zinc-blende indium mononitride; LDA; shear modulus (Hill average): 54.91 GPa; Young's modulus (Hill average): 146.5 GPa; elastic constant C11: 185.6 GPa; elastic constant C12: 127.8 GPa; elastic constant C44: 84.27 GPa
LiNbO3 (C2/m); HSE06@PBE; theoretical band gap: 5.6 eV [experiment: LiNbO3 (trigonal, R3c): band gap 4.0 eV]
AgO (P42/mmc); GGA-PBEsol; lattice constant a: 3.227 Å; lattice constant c: 5.477 Å; density: 7.214 g/cm³; mean distance to the nearest neighbour: 2.116 Å; shortest distance from O to its first shell of neighbours: 2.116 Å; longest distance from O to its first shell of neighbours: 2.116 Å [experiment: AgO (P21/c): density 7.483 g/cm³ (298 K)]
In3GaO6 (R3), -0.8% biaxial strain in the (10-10) plane; GGA-PBEsol; mean electron mass: 0.17 electron masses
ordered Bi2S0.5Se2.5, 2D sheet; GGA-PBE; mean electron mass: 0.12 electron masses
NaSnClBr2 (P4/mmm); GGA-PBE; mean electron mass: 0.11 electron masses
cesium hexachlororhenate(IV) (Fm-3m); GGA-PBEsol; mean electron mass: 1.70 electron masses
ordered W0.5Mo0.5Te2, 2D sheet; SevenNet-0 (machine-learned potential); energy of formation: -0.3 eV per atom
SnZrSe2Te2, 2D sheet; HSE06 (remark: doubtful: this k-mesh is coarse for a metal); work function: 5.8 eV
ordered Hf0.25Ti0.75Si (Pm); SevenNet-0 (machine-learned potential); volume: 16 Å³ per atom
Zr2TaNbN4 (Pmm2), (001) plane strained biaxially by +2%; r²SCAN; volume: 12 Å³ per atom
FeSi-type RuSi (P213), +1.5% biaxial strain in the (110) plane; RPBE (remark: doubtful: the gap is so narrow that the bands may be crossed or inverted); theoretical smallest direct gap: 0.288 eV [experiment: unstrained RuSi (P213): band gap 0.26 eV (electrical transport)]
hexagonal boron nitride, (0001) in-plane biaxial strain of +2%, no out-of-plane cell relaxation; rev-vdW-DF2 (remark: without LO-TO splitting); top optical phonon: 1239 cm⁻¹ [experiment: unstrained BN (hexagonal layered (h-BN), P63/mmc): highest zone-centre phonon 1365 cm⁻¹ (powder, Raman spectroscopy)]
CrMnSb2 (P-3m1); SevenNet-l3i5 (machine-learned potential); energy of formation: 0.0 eV per atom
IrGe (Pnma), +1% biaxial strain in the (001) plane, other dimensions held; WC; density of states within about 0.2 eV of the Fermi level: 0.541 states/eV per atom
BiPd (P2_1/c); GGA-PBE; theoretical band gap: 0.0 eV [experiment: BiPd (orthorhombic, Cmc21): band gap 0 eV (a metal, no gap)]
CuPt-type GaSb0.5As0.5; GGA-PBE; density: 5.183 g/cm³; mean distance to the nearest neighbour: 2.544 Å; lattice constant a: 4.238 Å; lattice constant c: 20.77 Å; mean distance from the Sb site to its 4 nearest neighbours: 2.647 Å
Nb3WO8 (C2/m), (001) plane strained biaxially by -1.5%; r2SCAN+D3(BJ)-ATM; density of states within about 0.4 eV of the Fermi level: 0.408 states/eV per atom
In2GaAs3 (P3m1); GGA-PBE; volume: 28 Å³ per atom
ordered CdSe0.5Te0.5 (P3m1), (0001) plane strained biaxially by -0.8%; bond-order (force field); lowest optical phonon at the zone centre (negative if imaginary): 55.54 cm⁻¹
ordered Ta0.5Nb0.5N (P-3m1), applied [1-100]–[0001] shear of +1.5%; GGA-PBE; density of states within about 0.2 eV of the Fermi level: 0.203 states/eV per atom
elemental rhodium, at 6 gigapascals; LDA; density of states within about 0.2 eV of the Fermi level: 1.184 states/eV per atom; mean Fermi velocity: 6.570 10⁵ m/s
β-trisilicon tetranitride, at 6 gigapascals; GGA-PBE; volume: 10 Å³ per atom [experiment: Si3N4 (P63/m) at ambient pressure: volume 10.39 Å³/atom (200 K, diffraction)]
Al3B5N8 (Cm), uniaxial [100] strain of -2%; GGA-PBEsol; mean electron mass: 0.42 electron masses